Simulation summary

At the HSE06 hybrid DFT level, Bi2Li2RbSbTe3Se3 (space group #8) shows a calculated minimum direct band gap of 1.67 eV and a bandgap calculated with spin–orbit coupling (SOC) of 0.94 eV.

At the r2SCAN+D4 level, Sb2Te3 (space group #12) shows a calculated minimum direct band gap of 0.60 eV.

According to HSE06 hybrid DFT, Sn2GeO6 (space group #136) has a calculated minimum direct band gap of 2.91 eV and a bandgap calculated with spin–orbit coupling (SOC) of 2.91 eV.

According to HSE06 hybrid DFT, InBa2SbSe5 (space group #36) has a calculated minimum direct band gap of 2.03 eV and a bandgap calculated with spin–orbit coupling (SOC) of 1.46 eV. Experiment gives InBa2SbSe5 (Cmc21) an optical gap of 1.92 eV (at an unstated temperature).

At the HSE06 hybrid DFT level, W3Zn3O8 (space group #166) shows a calculated minimum direct band gap of 1.79 eV and a bandgap calculated with spin–orbit coupling (SOC) of 1.46 eV.

According to HSE06 hybrid DFT, beta-PbO (space group Pbcm) has a calculated minimum direct band gap of 3.26 eV. In experiments on PbO (P4/nmm), the smallest direct gap is 2.84 eV (300 K, optical absorption).

According to HSE06 hybrid DFT, Zr3N4 (space group C2/m) has a calculated minimum direct band gap of 1.74 eV. Measurements on Zr3N4 (cubic Th3P4 type, I-43d) find a band gap of 1.6 eV (direct; spectroscopy combined with theory, soft X-ray spectroscopy).

At the HSE06 hybrid DFT level, AgSi2H2Br (space group #11) shows a calculated minimum direct band gap of 2.47 eV.

At the HSE06 hybrid DFT level, moganite (SiO2) (space group #15) shows a calculated minimum direct band gap of 8.03 eV. In experiments on SiO2 (P42/mnm), the optical gap is 8.75 eV (single crystal, 290 K, optical absorption threshold).

At the HSE06 hybrid DFT level, BeCd2MgS4 (space group #7) shows a calculated minimum direct band gap of 3.36 eV, a bandgap calculated with spin–orbit coupling (SOC) of 3.35 eV, a density of 3.74 g/cc and a ΔE vs. competing phases of 31 meV per atom.

At the HSE06 hybrid DFT level, Ruddlesden–Popper Sn2Ba3O7 shows a calculated minimum direct band gap of 3.87 eV and a bandgap calculated with spin–orbit coupling (SOC) of 3.54 eV.

According to HSE06 hybrid DFT, NaTeO3 (space group #14) has a calculated minimum direct band gap of 2.43 eV and a bandgap calculated with spin–orbit coupling (SOC) of 1.53 eV.

At the HSE06 hybrid DFT level, BS (space group #166) shows a calculated minimum direct band gap of 4.51 eV, a density of 2.22 g/cc and a ΔE vs. competing phases of 11 meV per atom.

At the HSE06 hybrid DFT level, ordered Mg0.2Cd0.8O (space group #12) shows a calculated minimum direct band gap of 1.80 eV.

According to r2SCAN meta-GGA, chalcopyrite MgGeAs2 has a calculated minimum direct band gap of 1.22 eV.

At the HSE06 hybrid DFT level, BaAl2HfO6 (space group C2/c) shows a calculated minimum direct band gap of 6.59 eV.

At the HSE06 hybrid DFT level, SnHfSeS2 (space group #62) shows a calculated minimum direct band gap of 1.38 eV.

At the HSE06 hybrid DFT level, Sc2Se3 (space group #166) shows a calculated minimum direct band gap of 2.74 eV and a bandgap calculated with spin–orbit coupling (SOC) of 1.95 eV. As measured, Sc2Se3 (Fddd) has a band gap of 2.13 eV.

At the HSEsol level, InSrBS4 (space group #23) shows a calculated minimum direct band gap of 3.51 eV, a bandgap calculated with spin–orbit coupling (SOC) of 3.46 eV, a density of 3.65 g/cc and a ΔE vs. competing phases of 86 meV per atom.

According to HSE06 hybrid DFT, NbXeF7 (space group #14) has a calculated minimum direct band gap of 5.02 eV.

According to HSE06 hybrid DFT, ZrCaTeO6 (space group #149) has a calculated minimum direct band gap of 4.75 eV.

According to HSE06 hybrid DFT, Ca7Ge2S6 (space group #166) has a calculated minimum direct band gap of 0.63 eV and a bandgap calculated with spin–orbit coupling (SOC) of 0.27 eV.

According to HSE06 hybrid DFT, Bi3InS6 (space group R3m) has a calculated minimum direct band gap of 1.46 eV and a bandgap calculated with spin–orbit coupling (SOC) of 0.82 eV.

According to HSE06 hybrid DFT, DyRbSe2 (space group #166) (remark: 4f levels left out) has a calculated minimum direct band gap of 3.55 eV and a bandgap calculated with spin–orbit coupling (SOC) of 2.54 eV.